DFT results

| Crystal | Space group | Case | lab value | Method | V/N [Å3/atom] |
|---|---|---|---|---|---|
| MgSiO3 | C2/m | - | MgSiO3 (Pbca): volume 10.42 Å³/atom (diffraction) | rigid-ion Morse (force field) | 9.5 |
| 4H-zinc sulphide | P63mc | +0.8% biaxial strain in the (0001) plane | unstrained ZnS (4-layer polytype, P63mc): volume 19.81 Å³/atom (diffraction) | PET-OMat-S+D3(BJ) (machine-learned potential) | 19.7 |
| Zr3TiO8 | I-42m | +0.75% biaxial strain in the (001) plane | - | rigid-ion Morse (force field) | 11.3 |
| SnZn2Se2Te | P-3m1 | - | - | SevenNet-l3i5 (machine-learned potential) | 23.4 |